DFT results

Compound  Symmetry  Case  Method  Remark  Result  measured
yttrium orthoaluminate (YAlO3)  R32  +2.4% uniaxial strain along [1-100], other dimensions held  MACE-MPA-0 (machine-learned potential)  -  energy relative to the unstrained cell 6.099 meV/atom; uniaxial stress, positive in tension 6.746 GPa  -
tetragonal hafnia  -  -1% biaxial strain in the (001) plane  GGA-PBE  -  volume 11.2 Å³ per atom  unstrained HfO2 (P21/c): volume = 11.53 Å³/atom (diffraction)
TaMoS4  P-6m2  -  PBE+D3(BJ)  -  lattice constant a 3.227 Å; lattice constant c 12.00 Å; density 6.217 g/cm³; mean distance to the nearest neighbour 2.433 Å  -
WMoO6  P4cc  -2.4% biaxial strain in the (001) plane  MACE-MPA-0 (machine-learned potential)  without LO-TO splitting  highest zone-center phonon 1008 cm⁻¹  -
ZrNbO4  P-4m2  -  GGA-PBE  doubtful: it includes the strain energy of another functional's geometry  formation energy -2.81 eV per atom  -
hexagonal zinc sulphide  -  -1% biaxial strain in the (10-10) plane  GGA-PBE  -  energy relative to the unstrained cell 1.762 meV/atom; mean in-plane stress, positive in tension -1.325 GPa  -
In6GaAs7  R3m  -0.5% biaxial strain in the (0001) plane  GGA-PBE  -  energy relative to the unstrained cell 0.495 meV/atom; mean in-plane stress, positive in tension -0.537 GPa  -
ScSi2TaO8  I-4m2  -1% uniaxial strain along [001]  r²SCAN  -  computed smallest direct gap 4.268 eV  -
KLaTi2O6  Amm2  -  GGA-PBEsol  doubtful  hole mass (harmonic mean over directions) 1.251 m_e  -
HgZnSeTe  P2  -3% biaxial strain in the (001) plane  GGA-PBEsol  -  lattice constant a 7.105 Å; lattice constant b 4.154 Å; lattice constant c 9.895 Å; density 8.060 g/cm³; mean distance to the nearest neighbour 2.540 Å; shortest distance from Zn to its first shell of neighbours 2.400 Å  -
AlB3As4  Imm2  -  PBE+D3(BJ)  -  volume 19.0 Å³ per atom  -
PbSnO2  -  2D sheet  MACE-MPA-0 (machine-learned potential)  -  mean in-plane Young's modulus of the sheet 21.92 N/m  -
W  Im-3m  -  GGA-PBE  -  lattice constant a 3.185 Å; density 18.89 g/cm³; mean distance to the nearest neighbour 2.759 Å  a = 3.165 Å (bcc, 298 K), density = 19.3 g/cm³ (bulk)
In3Ga2Sb5  R3m  -1.5% biaxial strain in the (0001) plane  GGA-PBEsol  -  lattice constant a 4.429 Å; lattice constant c 55.68 Å; density 5.754 g/cm³; mean distance to the nearest neighbour 2.703 Å; shortest distance from In to its first shell of neighbours 2.766 Å; longest distance from In to its first shell of neighbours 2.817 Å  -
Nb3Mo3PtAl  R3  -2% uniaxial strain along [0001]  PET-OMAD-S (machine-learned potential)  -  energy relative to the unstrained cell 4.324 meV/atom; uniaxial stress, positive in tension -4.377 GPa  -
beta-cobalt  -  -  GGA-PBEsol  -  volume 10.5 Å³ per atom  volume = 11.17 Å³/atom (diffraction)